Formula	Symmetry	System	observed	Method	Remark	Result
Al3 Mn1 Ru2	P4/mmm	-	-	SevenNet-l3i5 (machine-learned potential)	-	G_Hill 52.83 GPa; Hill-averaged Young's modulus 137.9 GPa; elastic tensor component C11 221.1 GPa; elastic tensor component C12 95.23 GPa; elastic tensor component C13 78.94 GPa; elastic tensor component C33 143.2 GPa
Li7 Pt1	Fm-3m	under biaxial strain of +3% in the (001) plane	-	GGA-PBEsol	-	E_strain 0.931 meV atom⁻¹; avg. in-plane stress (+ = tension) 0.383 GPa
Al1 Mg2 Pt1	P63/mmc	-	-	GGA-PBEsol	-	bulk modulus 96 GPa
C1 O2	P42/mnm	-	-	DD-r2SCANH	-	theoretical direct gap Eg,dir 12.33 eV
Ti2RhAl2	R3m	-	-	SevenNet-0 (machine-learned potential)	-	elastic tensor component C11 144.6 GPa; elastic tensor component C12 95.88 GPa; elastic tensor component C13 105.3 GPa; elastic tensor component C33 261.6 GPa; elastic tensor component C44 18.15 GPa
Hf1 Ir1 Li1 Sn1	F-43m	-	-	r²SCAN	-	average electron effective mass 4.79 m0
Cl6 Cs1 In1 Pb1	P312	under biaxial strain of -0.75% in the (0001) plane	-	r²SCAN	-	E_strain 0.367 meV atom⁻¹; avg. in-plane stress (+ = tension) -0.183 GPa
H6 Pd1 Rb2	Fm-3m	-	-	SOGGA	-	cell volume per atom 16.6 Å³/atom
C51H33Cl3O4S4	P1	under an applied pressure of 2 GPa	C51H33Cl3O4S4 (P1) at ambient pressure: volume = 11.00 Å³/atom (150 K, diffraction)	r2SCAN+D3(BJ)-ATM	doubtful: the cell isn't fully relaxed	cell volume per atom 9.7 Å³/atom
C2H6Zn	P21/c	at 4 GPa	-	rVV10	-	lowest optical phonon frequency at Γ (imaginary shown as negative) 73.96 cm⁻¹
Nb3 O8 Ti1	P-3m1	-	-	LDA	-	theoretical band gap Eg 0.00 eV
WSSe	P3m1	+1.5% biaxial strain in the (0001) plane, other dimensions held	-	r2SCAN+D3(BJ)	-	average electron effective mass 0.40 m0
Cd1 Mn3 Se2 Te2	R3m	under an applied pressure of 2 GPa	-	HSE	not the ground state	magnetic moment 1.88 μ_B/atom
Ag2 Cl5 In1	Cmcm	-	-	r²SCAN	-	average electron effective mass 0.44 m0
Ce1 In1 Zn1	P63/mmc	+2.25% equibiaxial strain in (11-20), other strain components zero	-	HSEsol	doubtful: the cells may be in different spin or electronic states, so their differences needn't come from the stated change	magnetic moment 0.49 μ_B/atom
Pd3 Ti1	Pmmn	under biaxial strain of +3% in the (001) plane	-	LAK	doubtful: the average over energy may be far from the value at the Fermi level itself, and can even change the other way	N(E) within ~0.2 eV of EF 0.536 states/eV per atom
S6 Ti1 V1 Zr1	P3m1	-	-	rev-vdW-DF2	-	N(E) within ~0.2 eV of EF 0.253 states/eV per atom; near-EF spin polarization 59.84 %; maximum spin magnetic moment on a single atom 1.075 μB
Al1 Ga4 N1 P4	R3m	-4.5% equibiaxial strain in (0001), other strain components zero	-	PET-OMat-S (machine-learned potential)	-	E_strain 53.72 meV atom⁻¹; avg. in-plane stress (+ = tension) -11.18 GPa
Rh5Co	P4/mmm	-	-	MS1	-	N(E) within ~0.4 eV of EF 1.199 states/eV per atom; near-EF spin polarization -3.80 %; maximum spin magnetic moment on a single atom 1.950 μB
S	C2/c	at 6 GPa	-	rev-vdW-DF2	-	directional harmonic mean hole mass ⟨1/mh*⟩⁻¹ 1.071 m0
YSc2InP	P4/mmm	-	-	mBEEF	-	cell volume per atom 25.3 Å³/atom
C4H5BrIN3	P-1	-	-	rVV10	-	G_Hill 5.91 GPa; Hill-averaged Young's modulus 15.62 GPa; polycrystalline Poisson's ratio ν (Hill average) 0.322
Ag9Cu	P4/m	+3% biaxial strain in the (100) plane	-	GFN1-xTB (tight binding)	-	E_strain 7.740 meV atom⁻¹; avg. in-plane stress (+ = tension) 1.925 GPa
Ce1 Ir1 Sn3	I4mm	-	-	LDA	-	magnetic moment 0.17 μ_B/atom
Ir3 Rh1	I4/mmm	-	-	rMS-RPBEl	-	N(E) within ~0.2 eV of EF 0.953 states/eV per atom; Fermi-surface average of vF 5.729 10⁵ m/s
cubic SrTiO3	-	-	-	rigid-ion Morse (force field)	-	energy per atom referenced to the P4mm structure 0.000 meV atom⁻¹
Cd2 S1 Se1 Te2 Zn2	Amm2	under biaxial strain of -1.6% in the (001) plane	-	Stillinger-Weber (force field)	-	cell volume per atom 26.8 Å³/atom
F9 Mn1 Ti2	P-3m1	-	-	HSE12	-	theoretical band gap Eg 0.00 eV
Ba6 Bi3 N2	I4/mmm	-	-	r²SCAN	-	elastic tensor component C33 44.71 GPa; elastic tensor component C44 9.96 GPa; polycrystalline Poisson's ratio ν (Hill average) 0.354; polycrystalline longitudinal sound velocity 2.685 km s⁻¹; transverse acoustic velocity vT in polycrystalline form 1.277 km s⁻¹; θD from elastic constants 127.5 K
Au1 Ba1 Cd1 Ge2	I-4m2	-	-	HSE	-	N(E) within ~0.2 eV of EF 0.225 states/eV per atom
Ag1 K1 O2	Pmmm	-	-	MGGAC	-	directional harmonic mean hole mass ⟨1/mh*⟩⁻¹ 1.758 m0
Al7 As3 Bi2 P2	R3m	under biaxial strain of +1.6% in the (0001) plane	-	r²SCAN	-	unit-cell edge length a 4.162 Å; c 70.20 Å; ρ_calc 4.227 g/cc; average nearest-neighbour interatomic distance 2.478 Å; minimum first-shell distance around P 2.369 Å; maximum first-shell P–neighbour separation r_max 2.495 Å